First-principles data

DFT (PBEsol) predicts that TaSiCSn [P3m1] (at 15 GPa) has a calculated bandgap energy of 0.00 eV.
DFT (PBE) predicts that Cd2HfZrO6 [R3] has a V/N of 13.6 Å³/atom.
WC gives niobium dioxide [I4₁/amd] a density of states within about 0.2 eV of the Fermi energy of 0.246 states/eV per atom.
SevenNet-0+D3(BJ) (machine-learned potential) gives tungsten sulfoselenide [P-6m2] (uniaxial strain ∥ [11-20]: -1.5%) a V/N of 18.7 Å³/atom.
In the lab, CoCr2O4 (Fd-3m) shows a volume of 10.34 Å³/atom (diffraction). PBE+U predicts that spinel cobalt chromite [Fd-3m] has a V/N of 10.8 Å³/atom.
Experiment gives Al2O3 (R-3c) a bulk modulus of 252 GPa (300 K, isothermal, isotropic average from single-crystal moduli). DFT (PBE) predicts that α-aluminum oxide [R-3c] has a bulk modulus B of 230 GPa.
In the lab, TiO2 (TiO2(B)) shows a band gap of 3.0 eV (n-type). GFN1-xTB (tight binding) predicts that titania [P6₂22] ((10-10) plane strained biaxially by +1%) has a calculated bandgap energy of 3.11 eV.
MACE-MPA-0 (machine-learned potential) predicts that SnZrPbBaO₆ [Pmmm] has a V/N of 14.7 Å³/atom.
Measurements on Hf3N4 (cubic (c-Hf3N4), I-43d) find a band gap of 1.8 eV. DFT (PBE) gives hafnium(IV) nitride [I-43d] a calculated bandgap energy of 1.81 eV.
PBE0 predicts that B2NP [R3m] (+2.4% uniaxial strain along [0001]) (remark: doubtful: the step to a band edge, which was taken from another method's bands, may not hold here) has a calculated lowest direct bandgap of 2.738 eV.
DFT (PBE) gives TiCs₃F₇ [P4/mbm] ((001) plane strained biaxially by -1.2%) a strain energy E_s of 0.519 meV atom⁻¹ and a direction-averaged in-plane stress σ_ip (positive for tension) of -0.314 GPa.
DFT (PBEsol) predicts that Ag₃Au [P6₃/mmc] has a density ρ of 12.91 g/cm³, a mean NN distance of 2.863 Å, a cell parameter a of 5.728 Å, a cell parameter along the c axis of 4.714 Å and a closest interatomic contact involving gold of 2.864 Å.
DFT (PBEsol) predicts that cubic perovskite caesium calcium bromide [Pm-3m] has an average electron effective mass of 0.33 m_e.
rev-vdW-DF2 gives SnGe [P6₃mc] (remark: doubtful) a density of states within about 0.2 eV of the Fermi energy of 0.042 states/eV per atom.
r²SCAN+D3(BJ) predicts that AlGaNAs [Pmm2] has a density of states within about 0.2 eV of the Fermi energy of 0.127 states/eV per atom.
WC gives an isolated sheet of GeBi₂S₂Te₂ (+3.2% in-plane uniaxial strain perpendicular to the shortest lattice vector, other dimensions fixed) (remark: doubtful) a conduction band minimum below the vacuum level of 4.79 eV.
hybrid DFT (HSE06) predicts that Zr3TiO8 [Pm-3m] has a calculated bandgap energy of 3.21 eV.
MACE-MPA-0 (machine-learned potential) gives NbSnSr₂O₆ [P4/mmm] (remark: without LO-TO splitting) a top zone-centre optical mode of 596 cm^-1.
When GaAs (P63mc) is measured, the highest zone-centre phonon is 267 cm⁻¹ (nanostructure, Raman scattering at room temperature). DFT (PBEsol) predicts that wurtzite GaAs [P63mc] (remark: without LO-TO splitting) has a top zone-centre optical mode of 264 cm^-1.
hybrid DFT (HSE06) gives InGaLi₂O₄ [C2/m] a calculated lowest direct bandgap of 4.732 eV.
DFT (r2SCAN) predicts that W₄S₅Se₃ [Cm] (Cm-ordered, unlike-pair fraction 45%) has a calculated lowest direct bandgap of 1.471 eV.
PET-OMat-S+D3(BJ) (machine-learned potential) predicts that tungsten disulphide [P6₃/mmc] ((0001) plane strained biaxially by +2%, remaining dimensions unchanged) has a lowest optical-branch frequency at the BZ center (negative for an imaginary mode) of 20.77 cm^-1.
DFT (PBE) predicts that HgSnPbS₃ [I4mm] (remark: doubtful: it includes the strain energy of another functional's geometry) has a formation energy per atom of -0.30 eV per atom.
DFT (PBE) gives Zn₂CdS₃ [Imm2] ((100) plane strained biaxially by +1%) a cell parameter a of 3.912 Å, a unit-cell parameter b of 12.00 Å, a cell parameter along the c axis of 5.685 Å, a density ρ of 4.222 g/cm³, a mean NN distance of 2.403 Å and a d_min(S–first shell) of 2.370 Å.
DFT (PBE) gives Hf₂BiKO₆ [Amm2] (Amm2 starting geometry) a formation energy per atom of -2.63 eV per atom.
DFT (LDA) predicts that Zn₃B₂Ge₃C₂ [P-6m2] has a density of states within about 0.2 eV of the Fermi energy of 0.208 states/eV per atom.
EAM (force field) predicts that TaNi2 [I4/mmm] (+2.25% biaxial strain in the (100) plane) has a lowest optical-branch frequency at the BZ center (negative for an imaginary mode) of 156.3 cm^-1.
PBE+D3 predicts that Cd₂SrS₃ [Cmmm] has a V/N of 26.0 Å³/atom.
DFT (PBE) gives Lu2GaAlO6 [Cm] a V/N of 12.2 Å³/atom.
DFT (PBEsol) predicts that Ag₃Li₃PAs [P3m1] ([0001] axis strained by +1%, remaining dimensions unchanged) has a density of states within about 0.2 eV of the Fermi energy of 0.050 states/eV per atom, a strain energy E_s of 0.568 meV atom⁻¹ and a uniaxial stress σ (positive in tension) of 1.099 GPa.
BLYP predicts that Al₂CuRh [P4mm] ((001) plane strained biaxially by -2%) has a V/N of 14.4 Å³/atom.
DFT (LDA) gives NiPtFe [P3m1] ((0001) plane strained biaxially by +1%) a density of states within about 0.2 eV of the Fermi energy of 0.939 states/eV per atom, a mean Fermi speed of 3.751 10⁵ m/s, a spin polarization around the Fermi energy of -54.05 % and a highest spin magnetic moment among all atomic sites of 2.704 Bohr magnetons.